Simulation summary

According to GGA-PBEsol, Sr2LiAuIn4 [Amm2] has a mean atomic volume of 25 Å³/atom.
According to SevenNet-0+D3(BJ) (machine-learned potential), C18H14N2O2S2 [P2_1/c] has a mean atomic volume of 9 Å³/atom. As measured, it has a volume of 10.31 Å³/atom (296 K, diffraction).
At the r2SCAN meta-GGA level, PtCuSn6 [R-3] shows a formation energy of 0.0 eV per atom.
At the HSE06 hybrid DFT level, tetragonal CaTiO3 perovskite (remark: doubtful) shows a hole eff. mass (directional harmonic avg.) of 1.724 m0.
At the r2SCAN meta-GGA level, Sc2Pd3Ag [P4mm] (+2% equibiaxial strain in (001)) shows a mean density of states in a window of roughly ±0.2 eV centred on EF of 0.559 states/eV per atom, a strain energy per atom of 6.188 meV per atom and a mean in-plane stress (negative in compression) of 2.950 GPa.
At the r2SCAN meta-GGA level, Pt5CuP [P4/mmm] shows a mean density of states in a window of roughly ±0.2 eV centred on EF of 0.722 states/eV per atom.
According to HSE06 hybrid DFT, SnHg3S4 [P-43m] (+1% equibiaxial strain in (001)) has a calculated band gap of 1.0 eV.
At the r²SCAN+D3(BJ) level, NaLiV2S4 [P-3m1] (on the lattice of NaLiTa2S4) (remark: doubtful: the gap is so narrow that the bands may be inverted) shows an electron effective mass m* of 0.85 m0.
At the GGA-PBEsol level, Fe2MnPdNi4 [P4/mmm] shows a mean density of states in a window of roughly ±0.2 eV centred on EF of 1.053 states/eV per atom, a spin polarization near EF of -10.85 %, a maximum spin magnetic moment on a single atom of 2.964 μ_B, an E_MCA (positive: easy axis, negative: easy plane) of 0.040 meV per atom, a Ku of 0.570 MJ/m³ and an orbital moment of the most magnetic element of 0.062 μ_B.
According to GGA-PBEsol, Pb2Se3 [C2/c] (remark: doubtful: the gap is so narrow that the bands may be inverted) has an electron effective mass m* of 0.19 m0.
According to HSE06 hybrid DFT, MgHgGe2P4 [I-4] (-2.4% uniaxial strain along [001]) has a calculated lowest direct bandgap of 1.827 eV, a median optical transition energy of 4.835 eV, a strain energy per atom of 2.409 meV per atom and a uniaxial stress (tension positive) of -1.400 GPa.
At the PBEsol+DMFT level, FeMnSe3 [P21/m] shows a long-time d-shell moment in the paramagnet (maximum over sites) of 3.487 μ_B and an instantaneous d-shell moment (maximum over sites) of 3.703 μ_B.
According to r2SCAN meta-GGA, CO2 [Pbcn] (at 1.5 GPa) (remark: doubtful) has a hole eff. mass (directional harmonic avg.) of 2.841 m0.
According to GGA-PBEsol, Mg2SiO4 [C2/m] has a hole eff. mass (directional harmonic avg.) of 4.098 m0 and a median optical transition energy of 11.81 eV.
According to MACE-MPA-0 (machine-learned potential), Zr2VNi4Si4 [Imm2] has a K0 of 162 GPa.
According to r2SCAN meta-GGA, Y3Mn3Zn2N2 [R-3m] has a mean density of states in a window of roughly ±0.4 eV centred on EF of 0.417 states/eV per atom, a spin polarization near EF of -11.45 % and a maximum spin magnetic moment on a single atom of 3.584 μ_B.